Calculated properties

DFT (LDA) run on indium zinc iodide (InZnI3) (#12) finished: median optical excitation energy = 4.664 eV
DFT-PBEsol run on Ta6PtAl intermetallic (#200), at the lattice parameters of V6PtAl finished: electronic DOS in a window of about ±0.2 eV centered on the Fermi energy = 1.066 states/eV per atom, VRH shear modulus G = 172.6 GPa, VRH Young's modulus = 466.0 GPa, stiffness matrix element C11 = 892.4 GPa, stiffness matrix element C12 = 330.8 GPa, stiffness matrix element C44 = 123.2 GPa
optPBE-vdW run on Cd5Be3Se6Te2 (R3m) (remark: doubtful: the gap is so narrow that the bands may be crossed or inverted) finished: calculated E_gap = 0.08 eV
PET-OMat-S+D3(BJ) (machine-learned potential) run on Ca3YNP2 (Immm), -0.75% uniaxial strain along [001] finished: atomic volume = 21.5 A^3/atom
HSE06+D3 run on ScHSSe (#36) finished: CBM effective mass = 1.00 m_e
DFT-PBEsol run on Sm2YMn4Sn4 intermetallic (#71) finished: atomic volume = 21.7 A^3/atom
PET-OMat-S (machine-learned potential) run on Mn5In intermetallic (#65) finished: formation energy = 0.15 eV atom⁻¹
PBEsol+DMFT run on neodymium manganese iridium arsenide (Nd2MnIr4As3) (#115) finished: largest long-lived d-shell local moment in the paramagnetic state = 2.982 μB, maximum equal-time d-shell moment = 3.268 μB
DFT-PBEsol run on Nb6CoRh intermetallic (#200) finished: electronic DOS in a window of about ±0.2 eV centered on the Fermi energy = 0.848 states/eV per atom
SevenNet-l3i5 (machine-learned potential) run on Mn4FePd3 intermetallic (#47) finished: wavenumber of the lowest-lying optical phonon at the Brillouin zone centre (negative if imaginary) = -93.41 cm^-1
DFT-r2SCAN run on FeRhF5 (C2/c) finished: net spin moment = 0.00 μ_B/atom
DFT-r2SCAN run on zirconium manganese antimonide (Zr5MnSb3) (#193), ferromagnetic (0001) sheets with alternating magnetization finished: unit-cell parameter a = 8.692 Å, c-axis length = 5.833 Å, crystallographic density D_x = 7.627 g/cc, average distance from each atom to its closest neighbor = 2.873 Å
SCAN run on ScInSe2 (R3m) finished: calculated E_gap = 0.23 eV
LAK run on manganese bismuth iron oxide (MnBi2FeO6) (#148) finished: net spin moment = 0.73 μ_B/atom
optB88-vdW run on NiCuAl4 intermetallic (#156), biaxial ε_∥ = -1%, (10-10) plane finished: electronic DOS in a window of about ±0.2 eV centered on the Fermi energy = 0.338 states/eV per atom
DFT-HSE06 run on zirconium copper germanide (ZrCuGe) (#139) (remark: doubtful: it includes the strain energy of another functional's geometry) finished: formation energy = -0.67 eV atom⁻¹
HSE06+D3(BJ) run on AgH4C2N3O2 (P21/c) finished: calculated smallest direct gap = 3.815 eV
MACE-MPA-0 (machine-learned potential) run on SnHfSi4CGe5 (#146) (remark: doubtful: it relaxed to a cell whose proportions differ from the given one's by over 8%) finished: wavenumber of the lowest-lying optical phonon at the Brillouin zone centre (negative if imaginary) = 29.86 cm^-1
DFT-r2SCAN run on erbium ruthenium gallium carbide (ErRu2GaC) (#63) finished: calculated E_gap = 0.00 eV
DFT-PBEsol run on Cs2CdPbO4 (P1) finished: formation energy = -1.15 eV atom⁻¹
mBEEF run on ZnHg3S2Se2 (#35), uniaxial [100] strain of -1% finished: energy relative to the unstrained structure = 1.982 meV atom⁻¹, uniaxial stress σ (positive in tension) = -0.753 GPa
MACE-MPA-0+D3(BJ) (machine-learned potential) run on trititanium aluminide (#194), biaxial ε_∥ = +1%, (11-20) plane finished: atomic volume = 16.1 A^3/atom; vs experimental value: unstrained Ti3Al (P63/mmc): volume = 16.72 Å³/atom (300 K, diffraction)
DFT (LDA) run on CaSrCsO6Cl (#146) finished: calculated E_gap = 1.66 eV
DFT-r2SCAN run on manganese nickel vanadium oxide (MnNiV2O7) (#5), uniaxial [001] strain of -1.5% (remark: not the ground state) finished: distance from nickel to the furthest atom in its first coordination sphere = 2.075 Å, mean lateral strain ε_lat = 0.634 %